rhombohedral BiAgLi2Br6 [R3], +3% biaxial strain in the (0001) plane, other dimensions held | r2SCAN | energy relative to the unstrained cell 8.187 meV/atom | mean in-plane stress, positive in tension 1.463 GPa
TaTiVSi6 [Fmm2] | HSE06 | density of states within about 0.2 eV of the Fermi level 0.328 states/eV per atom
monoclinic AuRb3CsI2Cl [Pm] | r2SCAN | volume 46.4 Å³/atom
rhombohedral RhNa2CsCl6 [R-3], at 4 GPa | MS2 | computed smallest direct gap 2.814 eV
monoclinic ordered Zr0.5Ti0.5Ta5 [C2/m] | PBEsol | computed band gap 0.00 eV
cubic beryllium peroxide [Pa-3], +1% biaxial strain in the (001) plane | r²SCAN+D3(BJ)-ATM | static dielectric constant 16.2
cubic Nb2SrBaO6 [Fm-3m], at 7.5 GPa | r²SCAN+rVV10 | volume 12.9 Å³/atom
hexagonal ZrWGe2 [P-6m2] | PBEsol | elastic constant C33 291.6 GPa | elastic constant C44 109.7 GPa | Drude plasma energy (mean over directions) 4.776 eV | Drude plasma energy (in the basal plane) 5.297 eV | Drude plasma energy (along c) 3.509 eV | resistivity times mean free path, ρλ (mean over directions) 13.83 10⁻¹⁶ Ω m²
orthorhombic tin(IV) selenide [Fdd2] | PBEsol (remark: doubtful) | static dielectric constant 15.3; vs measured: SnSe2 (P-3m1): static permittivity = 23.2 (in the basal plane, infrared reflectivity)
hexagonal Al6Zn2Au [P-62m] | HSE06 | density of states within about 0.2 eV of the Fermi level 0.234 states/eV per atom
orthorhombic Cr2Ti2CN [Imma] | r2SCAN | density of states within about 0.4 eV of the Fermi level 0.457 states/eV per atom | highest zone-centre vibration of the computed cell 673.9 cm⁻¹ | energy of mixing from TiCrN and TiCrC in the P4/nmm structure -6.857 meV/atom
monoclinic Au2InScO6 [P2/m] | SevenNet-0 (machine-learned potential) | volume 13.6 Å³/atom
orthorhombic Pt6VTa [Cmmm], +1.6% biaxial strain in the (001) plane | PBEsol (remark: without LO-TO splitting) | highest zone-center phonon frequency 195 cm-1
Ti2MoNi [Fm-3m] | r2SCAN | density 7.204 g/cm³ | mean distance to the nearest neighbour 2.656 Å | lattice constant a 6.135 Å | mean distance from the Ni site to its 8 nearest neighbours 2.656 Å
tetragonal WTi4 [I4/m] | HSE06 | density of states within about 0.2 eV of the Fermi level 1.115 states/eV per atom
In3Ga3SeS2Te3 [P1] | MACE-MPA-0+D3(BJ) (machine-learned potential) (remark: without LO-TO splitting) | highest zone-center phonon frequency 263 cm-1
hexagonal Cu5Ta [P-62m] | r²SCAN+SOC | volume 12.6 Å³/atom
monoclinic ZnMg3Si2O8 [Cm] | HSE06 (remark: without LO-TO splitting) | highest zone-center phonon frequency 890 cm-1
HfNbCr4 [F-43m] | MACE-MPA-0 (machine-learned potential) (remark: without LO-TO splitting) | highest zone-center phonon frequency 299 cm-1
PtNi3 [R-3m], +1.5% shear strain between [1-100] and [0001] | PET-OMat-S (machine-learned potential) | energy relative to the unstrained cell 0.705 meV/atom | shear stress 1.256 GPa
trigonal ZnPb3S3Se [P3m1] | PBEsol | formation energy -0.41 eV/atom
rhombohedral GaHf2Si3 [R-3m] | WC | density of states within about 0.2 eV of the Fermi level 0.500 states/eV per atom
tetragonal SnIn2ZnP4 [I-42m] | r2SCAN (remark: without LO-TO splitting) | highest zone-center phonon frequency 354 cm-1
gamma-silicon nitride [Fd-3m], +4.5% uniaxial strain along [111] | r2SCAN | lattice constant a 7.833 Å | density 3.883 g/cm³ | mean distance to the nearest neighbour 1.823 Å | shortest distance from N to its first shell of neighbours 1.780 Å | longest distance from N to its first shell of neighbours 1.904 Å | mean transverse strain -0.315 %; vs measured: unstrained Si3N4 (cubic spinel (c-Si3N4), Fd-3m): a = 7.732 Å (0 K, synchrotron x-ray powder diffraction); unstrained Si3N4 (γ (cubic spinel), Fd-3m): density = 4.012 g/cm³ (polycrystal)